First-principles data

Task: estimate the PET-OMat-S (machine-learned potential) result for AlB2-type HfB₂ in P6/mmm (uniaxial strain ε = -1.5% along [0001]) (remark: without LO-TO splitting).
Answer: top zone-centre optical mode 777 1/cm

Task: estimate the PET-OMat-S (machine-learned potential) result for Gd₂CuO₄ in I4/mmm (uniaxial strain ε = -0.5% along [001]).
Answer: volume per atom 13.0 Å^3/atom
Experiment gives unstrained Gd2CuO4 (I4/mmm) a volume of 12.85 Å³/atom (diffraction).

Task: estimate the PW91 result for BiSbSe3 in P21/m (remark: doubtful: it includes the strain energy of another functional's geometry).
Answer: energy relative to the R3m ordering with 33% unlike pairs -4.852 meV atom⁻¹

Q: What does PBE+D4 give for a sheet of InTe (fixed InSe cell)?
A: The E_vac − E_VBM is 4.79 eV.

Q: What does PBE give for TiNbGe2 in Amm2 (+1.5% biaxial strain in the (100) plane)?
A: The density of states at the Fermi energy is 0.584 states/eV per atom, the mean Fermi velocity ⟨v_F⟩ is 4.692 10⁵ m/s, the strain energy is 4.363 meV atom⁻¹ and the average in-plane stress (σ_xx + σ_yy)/2 (tensile > 0) is 2.597 GPa.

Q: What does PBEsol give for GdGaAl₂O₆ in Cm?
A: The calculated energy band gap is 2.67 eV.

Q: What does PBEsol give for wurtzite CdS in P63mc (at 2 GPa) (remark: without LO-TO splitting)?
A: The top zone-centre optical mode is 309 1/cm.
Measurements on CdS (F-43m) find a highest zone-centre phonon of 246 cm⁻¹ (film, 4.1 nm, 100 K, in situ resonant Raman).

Q: What does rigid-ion Morse (force field) give for CuAlSn2O6 in R3?
A: The G_Hill is 67.83 GPa, the modulus of elasticity (Hill average) is 178.8 GPa, the elastic constant C11 is 310.8 GPa, the elastic constant C12 is 107.6 GPa, the elastic constant C13 is 86.23 GPa and the elastic constant C33 is 293.3 GPa.

Q: What does PBEsol give for PdIn₄ in C2/m?
A: The mean distance d_avg of the 6 nearest atoms from the Pd site is 2.744 Å.

Task: estimate the PET-MAD-S 1.6 (machine-learned potential) result for Li2CdSiSe4 in I-4 (remark: without LO-TO splitting).
Answer: top zone-centre optical mode 404 1/cm

Task: estimate the PBEsol result for HfVO4 in P-421m (-2% biaxial strain in the (001) plane).
Answer: volume per atom 10.8 Å^3/atom

Q: What does WC give for a sheet of In₂GaSe₃ (ε = +1% along the shortest lattice translation, zero transverse strain)?
A: The directionally averaged hole effective mass (harmonic mean) is 2.854 m₀.

Q: What does PBEsol give for wurtzite AlP (under uniaxial strain of +2% in the [11̄00] direction, other dimensions fixed)?
A: The softest optical mode frequency at q = 0 (negative if unstable) is 100.7 1/cm, the average electronic part of the relative permittivity is 8.416 and the directionally averaged long-wavelength refractive index is 2.901.
Measurements on unstrained AlP (cubic, F-43m) find an electronic permittivity of 7.4. Measurements on unstrained AlP (zincblende, F-43m) find a refractive index of 3 (298 K).

Task: estimate the PET-MAD-S 1.6+D3(BJ) (machine-learned potential) result for trigonal Se in P3₂21 (biaxially strained by -2% in the (0001) plane) (remark: doubtful: it relaxed to a cell whose proportions differ from the given one's by over 8%).
Answer: strain energy 1.222 meV atom⁻¹ and average in-plane stress (σ_xx + σ_yy)/2 (tensile > 0) -0.372 GPa

Q: What does LDA give for AgCu5Cl6 in P3m1 (+1.5% uniaxial strain along [11-20], other dimensions held)?
A: The mean nearest-neighbor separation is 2.266 Å, the shortest Cl–neighbor distance in the first coordination shell is 2.231 Å and the longest Cl–neighbour distance in the first coordination sphere is 2.450 Å.

Q: What does SCAN give for LiTiAg₂ in Fm3̄m?
A: The DOS near E_F (about ±0.2 eV) is 0.893 states/eV per atom and the mean Fermi velocity ⟨v_F⟩ is 3.421 10⁵ m/s.

Task: estimate the PBEsol result for HfZr₂Ti₃N₆ in C2/m (biaxially strained by -0.5% in the (001) plane).
Answer: volume per atom 10.5 Å^3/atom

Q: What does revPBE give for purple plague (AuAl₂)?
A: The DOS near E_F (about ±0.2 eV) is 0.303 states/eV per atom and the mean Fermi velocity ⟨v_F⟩ is 10.89 10⁵ m/s.

Task: estimate the PBE+U result for Mg₆Eu₂YNi₉ in P6/mmm.
Answer: total magnetic moment per atom 0.79 μB/atom

Task: estimate the r2SCAN result for CuNiRh₄S₈ in F4̄3m (remark: doubtful: it includes the strain energy of another functional's geometry).
Answer: ΔH_f -0.58 eV atom⁻¹

Q: What does LDA give for AlNbO₄ in Cmmm (uniaxial strain ε = +1% along [001])?
A: The a-axis lattice constant is 6.332 Å, the unit-cell parameter b is 6.415 Å, the c is 2.990 Å, the density ρ is 5.027 g/cm3, the mean nearest-neighbor separation is 1.924 Å and the shortest Nb–neighbor distance in the first coordination shell is 1.951 Å.

Q: What does PBEsol give for rutile HfO₂ in P4₂/mnm?
A: The G_Hill is 106.6 GPa, the modulus of elasticity (Hill average) is 276.9 GPa, the total energy relative to the CaF₂-type structure is -13.00 meV atom⁻¹ and the Poisson's ratio (Voigt–Reuss–Hill average) is 0.298.
As measured, HfO2 (P21/c) has a shear modulus of 109.2 GPa (powder, sonic resonance at room temperature). As measured, HfO2 (monoclinic, P21/c) has a Young's modulus of 240 GPa (298 K). As measured, HfO2 (phase not stated) has a Poisson's ratio of 0.2.

Q: What does optB88-vdW give for 1T-PtSe2 in P-3m1 (-3% uniaxial strain along [1-100], other dimensions held) (remark: doubtful: it relaxed to a cell whose proportions differ from the given one's by over 8%)?
A: The calculated energy band gap is 0.00 eV.
Measurements on PtSe2 (1T, P-3m1) find a band gap of 0.62 eV (film, bilayer, scanning tunneling spectroscopy).

Task: estimate the r2SCAN result for K₃LiO₂ in Pn3̄m (at 16 GPa).
Answer: volume per atom 15.0 Å^3/atom